{"compound": "rhombohedral LiBiBr6", "space_group": "R-3", "method": "PET-MAD-S 1.6 (machine-learned potential)", "atomic volume [Å³/atom]": 30.0}
{"compound": "cubic HfS2", "space_group": "Fd-3m", "system": "+2% (111) biaxial strain", "method": "GGA-PBE", "a [angstrom]": 10.49, "ρ [g/cc]": 5.587, "avg. NN distance r_NN [angstrom]": 2.562, "shortest S–neighbor distance in the first coordination shell [angstrom]": 2.557, "d_max from S to its first coordination shell [angstrom]": 2.575, "out-of-plane strain normal to (111) [%]": -0.796, "measured": "unstrained HfS2 (P-3m1): density = 6.03 g/cm³"}
{"compound": "rhombohedral ZrHf2Nb2N5", "space_group": "R3m", "method": "DFT-LDA", "calculated bandgap energy [eV]": 0.00}
{"compound": "CuSbF4", "space_group": "Cmmm", "system": "at 2 GPa", "method": "GGA-PBEsol", "remark": "doubtful", "DOS within ~0.2 eV of E_F [states/eV per atom]": 0.439}
{"compound": "Ga3NPAs", "space_group": "P3m1", "method": "PET-OMat-S (machine-learned potential)", "second-order elastic constant C44 [GPa]": 41.32, "ν (Hill average)": 0.277, "Vickers hardness predicted by an empirical model [GPa]": 6.339, "aggregate compressional wave velocity V_P [km s⁻¹]": 5.277, "polycrystalline transverse sound velocity [km s⁻¹]": 2.930, "θ_D from the mean sound velocity [K]": 366.5}
{"compound": "orthorhombic Nb2CrSi6", "space_group": "C222", "method": "revPBE", "atomic volume [Å³/atom]": 14.0}
{"compound": "tetragonal ZrNiSi2", "space_group": "P4/mmm", "method": "GGA-PBEsol", "DOS within ~0.2 eV of E_F [states/eV per atom]": 0.469, "average electron speed at the Fermi level [10⁵ m/s]": 4.787}
{"compound": "cubic NbMnCoAl", "space_group": "F-43m", "system": "-1% (001) biaxial strain", "method": "r²SCAN", "remark": "without LO-TO splitting", "maximum zone-center phonon frequency (no LO-TO splitting) [cm-1]": 352}
{"compound": "simple cubic Si", "method": "AM05", "calculated bandgap energy [eV]": 0.00, "measured": "Si (α): band gap = 1.1 eV"}
{"compound": "ZrSiC2", "space_group": "P3m1", "system": "-2% biaxial strain in the (0001) plane", "method": "MACE-MPA-0 (machine-learned potential)", "remark": "without LO-TO splitting", "maximum zone-center phonon frequency (no LO-TO splitting) [cm-1]": 724}
{"compound": "wurtzite MgSe", "method": "GGA-PBEsol", "second-order elastic constant C33 [GPa]": 67.97, "second-order elastic constant C44 [GPa]": 13.66, "ν (Hill average)": 0.363, "aggregate compressional wave velocity V_P [km s⁻¹]": 4.526, "polycrystalline transverse sound velocity [km s⁻¹]": 2.098, "θ_D from the mean sound velocity [K]": 237.0}
{"compound": "hcp Ti", "system": "+1.5% (0001) biaxial strain", "method": "GGA-PBE", "atomic volume [Å³/atom]": 17.7, "measured": "unstrained Ti (P63/mmc): volume = 17.64 Å³/atom (diffraction)"}